First-principles data

| crystal | space group | system | theory | remark | result | expt. |
|---|---|---|---|---|---|---|
| K4Cl3F | No. 221 | - | PBEsol | - | heat of formation -2.12 eV/atom | - |
| rock salt lead monoselenide | No. 225 | +4.5% [001] uniaxial strain, lateral dimensions fixed | HSE06@PBE | - | calculated VBM–CBM gap 0.65 eV | unstrained PbSe (Fm-3m): band gap 0.27 eV (powder, diffuse reflectance) |
| antifluorite dilithium selenide | - | under 6 GPa pressure | HSEsol | - | calculated direct gap E_g,dir 4.953 eV | - |
| 3R-copper(I) aluminate | - | -0.5% biaxial strain parallel to (0001) | PBEsol | doubtful | ε_zz (z normal to the (0001) plane) 0.146 % | - |
| In2SbN | No. 115 | - | PET-OMAD-S (machine-learned potential) | doubtful: the cell and its end members may not have kept one structure | formation energy referenced to the F-43m phases of InSb and InN 274.5 meV per atom | - |
| AlB2-type yttrium diboride | - | -3.6% biaxial strain parallel to (0001) | PBEsol | - | bulk resistivity at room temperature 12.4 micro-ohm cm | unstrained YB2 (P6/mmm): resistivity 39 μΩ cm (300 K) |
| AgCd | Pm-3m | - | MACE-MPA-0 (machine-learned potential) | - | cell volume per atom 19.4 A^3/atom | volume 18.46 Å³/atom (diffraction) |
| Sr3NBi | No. 221 | - | PBEsol | - | G_VRH 39.62 GPa; Hill Young's modulus E_H 93.03 GPa; second-order elastic constant C11 103.3 GPa; second-order elastic constant C12 19.67 GPa; second-order elastic constant C44 38.23 GPa | - |
| 2H-SiC | P63mc | started as wurtzite | LDA | doubtful: it includes the strain energy of another functional's geometry | ΔE relative to the ZB phase 2.36 meV per atom | - |
| elemental tantalum | No. 229 | +1.5% biaxial strain parallel to (001) | optB88-vdW | - | DOS within ~0.2 eV of E_F 1.393 states/eV per atom; mean Fermi velocity ⟨v_F⟩ 5.744 10⁵ m/s; E_strain 5.337 meV per atom; mean biaxial stress (tension positive) 3.055 GPa | - |
| elemental bismuth | No. 194 | - | PBEsol | - | incompressibility 61 GPa | Bi (R-3m): bulk modulus 31.3 GPa (293 K) |
| B4P3N | No. 215 | - | PET-OMat-S (machine-learned potential) | - | average κ_L at 300 K 113.4 W/mK; mean phonon thermal conductivity κ_ph at 300 K, excluding phonon-isotope scattering 117.7 W/mK | - |